Calculated properties

- alpha-quartz GeO2, (0001) surface, t_film = 5.6 Å: HSE06 calculated smallest valence-to-conduction band gap at the same k-point 3.713 eV; vs observed: bulk GeO2 (hexagonal, quartz type, P3121): band gap 6.6 eV
- MgSiN2 (P3m1): PBEsol a-axis length 3.084 Å, c 5.272 Å
- vacancy-ordered double perovskite Cs2SnBr6, (111) surface, t_film = 18.7 Å: HSE06@PBE E_vac − E_VBM 7.07 eV
- RuNiAl2 (P4/mmm, No. 123): PBEsol a-axis length 2.971 Å, c 5.676 Å
- Sr2HfNbO6 (P2_1/c, No. 14): HSE06 calculated bandgap energy 0.00 eV
- AuInTe2 (R3m, No. 160), silicon-for-indium substitution (Si_In), 14.3% Si doping: PBE average DOS within approximately ±0.4 eV of the Fermi level 0.221 states/eV per atom
- MnFeP2 (Pmn2_1, No. 31): PET-OMat-S (machine-learned potential) min. optical phonon freq. at Γ (imag. as negative) 180.1 cm^-1
- cubic TiS2 (Fd-3m, No. 227): PBE a-axis length 9.820 Å, crystal density 3.142 g cm⁻³, mean distance to the closest neighbouring atom 2.434 Å, minimum interatomic distance 2.434 Å; vs observed: TiS2 (P-3m1): density 3.22 g/cm³ (293 K)
- Zr3CN (R-3, No. 148), (0001) surface, t_film = 5.3 Å: PBEsol E_vac − EF 4.51 eV
- Be3ZnSTeSe2 (Cm, No. 8), (010) surface, t_film = 11.4 Å: PBEsol electron affinity χ 4.24 eV
- CoNiGeSi (P21), (100) surface, 9.2 Å film: PBE mean distance to the closest neighbouring atom 2.303 Å, geometric slab thickness excluding atomic radii 8.510 Å, minimum interatomic distance 2.219 Å
- TiSiO4 (Cmmm, No. 65): PBE (remark: doubtful) low-frequency dielectric constant 168.7; vs observed: Ti0.5Si0.5O2 (alloy): static permittivity 23 (sol-gel film calcined at 600 C, 0.5 kHz to 13 MHz, approximate)
- FeCoO4, V substituting for Fe in a sheet, 1 in 6: LDA a-axis length 2.764 Å, cell length b 4.756 Å, thickness between the outermost atoms 2.017 Å, average bond length at the dopant site (6 nearest neighbors) 1.884 Å, ΔA_atom/A_atom 0.202 %
- TiNbGe2Si2 (C2, No. 5), (100) surface, t_film = 8.6 Å: PBE mean distance to the closest neighbouring atom 2.556 Å, geometric slab thickness excluding atomic radii 6.861 Å, minimum interatomic distance 2.430 Å
- TiSiGe (P2/c, No. 13): r2SCAN volume per atom 14.9 Å³/atom
- Ge3Si3N8 (R3), neutral N vacancy (next to 2 Ge and 1 Si), 28-atom cell: MS2 calculated largest energy gap near the Fermi level 0.992 eV, calculated E_gap (HOMO-LUMO) 0.223 eV
- Sn2BiNbO6 (R3, No. 146), nanosheet, 1-layer: r2SCAN+rVV10 electron affinity χ 2.81 eV
- B3 ZnO, (110) surface, t_film = 8.1 Å: HSE06@PBE calculated smallest valence-to-conduction band gap at the same k-point 2.883 eV; vs observed: bulk ZnO (zinc blende, F-43m): band gap 3.27 eV
- HfNbO4 (Pmmn), (100) surface, 7.1 Å film: PET-OMat-S (machine-learned potential) E_surf 0.84 J/m2
- ZnSnN2 (P-6m2, No. 187), (11-20) surface, t_film = 7.4 Å: PBE calculated bandgap energy 0.00 eV
- InAlP2 (P-4m2), neutral In vacancy, under -1% of biaxial strain in the (001) plane, 32-atom cell, from the pure elements: AM05 (remark: doubtful: it includes the strain energy of another functional's geometry) defect formation energy 4.03 eV
- NaCl-type ScC: PBEsol volume per atom 12.4 Å³/atom
- PtNiGeSi (Pmc2_1, No. 26), (010) surface, t_film = 5.9 Å: PET-OMat-S (machine-learned potential) E_surf 1.51 J/m2
- 1T'-TaTe2: PET-OMat-S (machine-learned potential) E_f -0.38 eV atom⁻¹
- zinc-blende ZnSe (F-43m), (110) surface, 4.0 Å film: PBE+D3 E_vac − E_VBM 5.90 eV; vs observed: ionisation energy 6.82 eV ((110) face)
- Mo4SSe7 (P3m1, No. 156), arsenic-for-selenium substitution (As_Se) (site 3 of 7), site fraction 1/21: PBE+D3(BJ) a-axis length 3.265 Å, c 25.01 Å, average bond length at the dopant site (3 nearest neighbors) 2.532 Å, relative variation of the volume per atom -0.846 %
- BSbO4 (I-4, No. 82): HSE06@PBE calculated smallest valence-to-conduction band gap at the same k-point 4.891 eV
- ScTaO4 (I-4m2, No. 119), (100) surface, t_film = 5.9 Å: r2SCAN E_surf 1.12 J/m2
- rock-salt AlAs (Fm-3m, No. 225), neutral antisite arsenic on the aluminum sublattice (As_Al), 54 atoms/cell: PBEsol average DOS within approximately ±0.4 eV of the Fermi level 0.362 states/eV per atom
- VO2(R), neutral hydrogen interstitial (H_i), O-rich limit, 24-atom supercell: PBE defect formation energy -0.31 eV
- C15 TiCo2 (Fd-3m), neutral Co-on-Ti antisite, 24-atom cell, Ti-rich: PBEsol (remark: doubtful: the cells may be in different spin or electronic states, so their differences needn't come from the stated change) defect formation energy 1.86 eV
- InGaN2 (P3m1, No. 156), (11-20) surface, t_film = 8.4 Å: HSE06@PBE calculated bandgap energy 1.71 eV; vs observed: In0.5Ga0.5N (alloy, wurtzite, P63mc): band gap 1.75 eV (film, 295 K, optical absorption)